First-principles data

## NbTe₄W (Cm, #8)
DFT (LDA) results
electronic density of states near the Fermi level (within about 0.2 eV): 0.526 states/eV per atom

## CuKNa₄Sb₂ (R3̄m, #166)
DFT-PBEsol results
remark: doubtful
conduction-band effective mass: 0.15 mₑ

## CInZr₂ MAX phase, neutral Zr-on-In antisite defect (Zr_In), pure-element reservoirs, 32-atom supercell
PET-MAD-S 1.6 (machine-learned potential) results
defect formation enthalpy ΔHf: 1.46 eV

## AlAs₃Ga₃Sb (P3m1, #156), (112̄0) surface, d_slab = 6.2 Å
DFT-PBE results
surface energy: 0.49 J/m^2

## rock-salt SrTe (Fm-3m), (110) surface, 9.5 Å film
RPBE results
ionization potential: 4.19 eV

## HfO₈TiV₂ (P2, #3)
DFT-PBE results
unit-cell parameter a: 5.430 Å
length of lattice vector b: 5.442 Å
unit cell dimension c: 5.566 Å
calculated density: 5.273 g/cm3
mean nearest-neighbour distance: 1.933 Å
angle β between the conventional lattice vectors a and c: 119.1 °

## titania (TiO₂) (Pnma, #62), (001) surface, d_slab = 18.0 Å
LAK results
ionization potential: 6.95 eV
measured: TiO2 (P42/mnm): ionisation energy 7.36 eV (single crystal, (001) face, photoelectron spectroscopy)

## GeSiTi, (010) film, thickness t ≈ 9 Å (ordered-cell indices), C substitution at the outermost Ge sites
DFT-PBEsol results
WF: 3.29 eV

## titanium orthosilicate (TiSiO₄) (Cmmm, #65), (100) surface, d_slab = 9.5 Å
revTPSS results
ionization potential: 7.50 eV

## IrCu (P-6m2), (11-20) surface, 8.0 Å film
DFT-PBEsol results
electronic density of states near the Fermi level (within about 0.2 eV): 1.118 states/eV per atom

## MgZnSnGeO6 (R3)
DFT-PBEsol results
reciprocal of the direction-averaged inverse hole effective mass: 2.352 mₑ
E_mix (ref. MgZnGe₂O₆ and MgZnSn₂O₆, both R3): 8.247 meV/atom

## AlGaO₄Zn (Imma, #74)
DFT-PBE results
enthalpy of formation: -2.22 eV per atom

## Fe₂NiRu (P4/mmm, #123), (110) surface, d_slab = 8.4 Å
DFT-PBE results
net magnetization: 1.66 μ_B/atom

## antifluorite magnesium silicide, neutral O at an interstitial site (Oᵢ), silicon-rich, 24 atoms/cell
SCAN results
defect formation enthalpy ΔHf: -3.43 eV

## AlAsIn₅P₅ (P3m1, #156)
HSE06@PBE results
calculated widest gap in the density of states around EF: 1.215 eV
calculated energy gap between occupied and unoccupied states: 1.215 eV

## gamma-nickel, (111) surface, d_slab = 12.0 Å
DFT-PBEsol results
calculated band-gap energy: 0.00 eV
measured: bulk Ni (Fm-3m): band gap 0 eV (a metal, no gap)